Computed values

Within PBEsol, LaIn3 (Pm-3m) is found to have an atomic volume of 25.9 Å3/atom.
Na6CTe (P-6m2) was studied in optB88-vdW, where its atomic volume equals 25.3 Å3/atom.
CdIn2SnO6 (P-6m2) was studied in LDA, where its atomic volume equals 13.3 Å3/atom.
Within PET-OMat-S (machine-learned potential), PtCu (P4/mmm) is found to have an atomic volume of 13.8 Å3/atom.
Within PET-OMAD-S (machine-learned potential), w-BN (P63mc) is found to have an atomic volume of 5.9 Å3/atom. When BN (F-43m) is measured, the volume is 5.91 Å³/atom (diffraction).
Li2TaVO6 (R3) (+3% uniaxial deformation along [0001]) was studied in MACE-MPA-0 (machine-learned potential), where its atomic volume equals 10.5 Å3/atom.
NbWSe4 (P-3m1) was studied in rev-vdW-DF2, where its atomic volume equals 21.3 Å3/atom.
Within optB88-vdW, BiInTa2Se8 (P2) (at 2 GPa) is found to have an atomic volume of 25.2 Å3/atom.
GeSi9 (R3m) (-1.6% uniaxial deformation along [0001]) was studied in PBEsol, where its atomic volume equals 20.1 Å3/atom.
MgGa2Sb2 (R-3m) was studied in WC, where its atomic volume equals 26.4 Å3/atom.
Within r2SCAN, Ir5Ni3Ge4 (Pmm2) (at 6 GPa) is found to have an atomic volume of 13.2 Å3/atom.
Within MS2, ZrGeO4 (Pmn2_1) (under biaxial strain of -1.5% in the (100) plane) is found to have an atomic volume of 11.0 Å3/atom. When unstrained ZrGeO4 (I41/a) is measured, the volume is 10.41 Å³/atom (diffraction).
Within MACE-MPA-0 (machine-learned potential), CdZnSn2O6 (R3) (R3-ordered, unlike-pair fraction 46%) is found to have an atomic volume of 12.7 Å3/atom.
SiC (P3m1) (at 2 GPa) was studied in LDA, where its atomic volume equals 10.0 Å3/atom. Measurements on SiC (R3m) at ambient pressure find a volume of 10.36 Å³/atom (diffraction).
Pt4Zn3Ga3 (P2/m) (+1.6% biaxial strain in the (001) plane) was studied in PET-OMAD-S (machine-learned potential), where its atomic volume equals 16.2 Å3/atom.
HfFeGe (P-62m) was studied in PET-OMat-S (machine-learned potential), where its atomic volume equals 15.4 Å3/atom.
Within PBE, SiGe (Pmma) (under biaxial strain of -1% in the (100) plane) is found to have an atomic volume of 21.8 Å3/atom.
Within PBE+D3(BJ), ZrSe2 (P-3m1) is found to have an atomic volume of 24.3 Å3/atom.
Within PBE, LuAg2RuO4 (C2/m) is found to have an atomic volume of 14.2 Å3/atom.
Within PBE, calcite-type NaNO3 (under biaxial strain of -2% in the (0001) plane) is found to have an atomic volume of 12.9 Å3/atom. In the lab, unstrained NaNO3 (R-3c) shows a volume of 12.48 Å³/atom (293 K, diffraction).
Within PET-OMat-S (machine-learned potential), GaAl4As3Sb2 (R3m) is found to have an atomic volume of 26.2 Å3/atom.
Within r2SCAN, Bi7Sb (R3m) (+2% uniaxial deformation along [0001]) is found to have an atomic volume of 36.5 Å3/atom.
Within PET-OMAD-S (machine-learned potential), LaNiGa2 (Cmmm) (at 12 GPa) is found to have an atomic volume of 17.1 Å3/atom.
Within PBE, ZrAs2 (Pnma) (under biaxial strain of +3% in the (100) plane) is found to have an atomic volume of 20.1 Å3/atom. When unstrained ZrAs2 (Pnma) is measured, the volume is 18.87 Å³/atom (diffraction).